Calculated properties

Task: estimate the DFT-r2SCAN result for Na2SrSiSe4 (space group No. 121).
Answer: hole mass (harmonic mean over directions) 1.000 m_e

Q: What does CHGNet 0.3.0 (machine-learned potential) give for Hf3In2 (space group No. 166) (at p = 2 GPa)?
A: The volume is 21.4 Å³ per atom.

Q: What does DFT-r2SCAN give for BaCdTiSe4 (space group No. 11) ((100)-plane biaxial strain: +2%)?
A: The longest distance from Ti to its first shell of neighbours is 2.394 Å and the strain normal to the (100) plane is -1.432 %.

Task: estimate the DFT-r2SCAN result for Ti2RuNi2Si5 (space group No. 99).
Answer: density of states within about 0.4 eV of the Fermi level 0.395 states/eV per atom and energy relative to the P4/mmm order -4.641 meV/atom

Q: What does HSE12s give for SrScS2 (space group No. 166)?
A: The density of states within about 0.2 eV of the Fermi level is 0.359 states/eV per atom, the mean Fermi velocity is 6.061 10⁵ m/s, the shear modulus (Hill average) is 52.33 GPa, the Young's modulus (Hill average) is 128.5 GPa, the elastic constant C11 is 139.8 GPa and the elastic constant C12 is 38.23 GPa.

Q: What does AM05 give for Ta7Ni6 (space group R-3m)?
A: The volume is 14.0 Å³ per atom.

Task: estimate the rVV10 result for C8H19AlCl2N2 (space group P21).
Answer: formation energy -0.35 eV per atom

Q: What does DFT-PBEsol give for TiCoPtAl (space group No. 216)?
A: The reflectance at 589 nm is 48.93 %, the refractive index at 589 nm is 3.989, the extinction coefficient at 589 nm is 2.520, the refractive index at 193 nm is 1.943 and the extinction coefficient at 193 nm is 2.210.

Task: estimate the HSE06+D3 result for CS2 (space group No. 136) (at p = 4 GPa).
Answer: lattice constant a 4.769 Å, lattice constant c 5.505 Å, density 2.019 g/cm³, mean distance to the nearest neighbour 1.535 Å and mean distance from the S site to its first shell of neighbours 1.535 Å
In experiments on CS2 (phase not stated) at ambient pressure, the density is 1.5539 g/cm³ (157.5 K).

Q: What does PBE0@PBE give for MgMoN2 (space group No. 194) ((0001)-plane biaxial strain: +3%)?
A: The calculated band gap is 1.38 eV.

Q: What does DFT-HSE06 give for brownmillerite Ba2In2O5?
A: The calculated band gap is 2.19 eV.
As measured, it has an optical gap of 2.94 eV (at an unstated temperature, by diffuse reflectance spectroscopy, on a polycrystal).

Task: estimate the PET-OMat-S (machine-learned potential) result for Sc4AuAg2Cd (space group No. 166) (+2% [0001] uniaxial strain).
Answer: volume 20.8 Å³ per atom